LiCO2 [P21/c], Si substituting for C, 25% Si | r2SCAN | theoretical widest gap near the Fermi level 3.457 eV | theoretical gap between filled and empty levels 3.457 eV
SnSb₂Te₄ [R3̄m], substitutional Nb on the Sb site (Nb(Sb)), 1 in 8 | rVV10 | net spin moment of the cell 2 μB | largest spin moment on one atom 1.460 μB
AgSn2As3 [Cc] | HSE06 (remark: doubtful: it includes the strain energy of another functional's geometry) | formation energy -0.1 eV per atom
PdSnSe3 [C2/m] | r2SCAN | theoretical widest gap near the Fermi level 0.835 eV | theoretical gap between filled and empty levels 0.835 eV
α-sodium metavanadate, substitutional Cd on the Na site (Cd(Na)) (site 2 of 2), 1 in 8 | PBEsol | theoretical widest gap near the Fermi level 2.954 eV | theoretical gap between filled and empty levels 0.092 eV; vs experimental value: undoped NaVO3 (C2/c): band gap = 3.1 eV (powder, 295 K, diffuse reflectance)
TaNbMoP₃ [Cm], neutral vacancy on the Mo sublattice (V(Mo)), 36-atom cell, from the pure elements | HSE06 (remark: doubtful: it includes the strain energy of another functional's geometry) | formation energy 3.3 eV
ordered ZnS₀.₂₅Te₀.₇₅ [Amm2], substitutional Sb on the Te site (Sb(Te)) (site 1 of 2), 1 in 12 | r2SCAN | substitution energy 1.6 eV
monoclinic Cu2SiS3 [Cc], (010) surface, 16.6 Å film | PBEsol | ionization energy 5.3 eV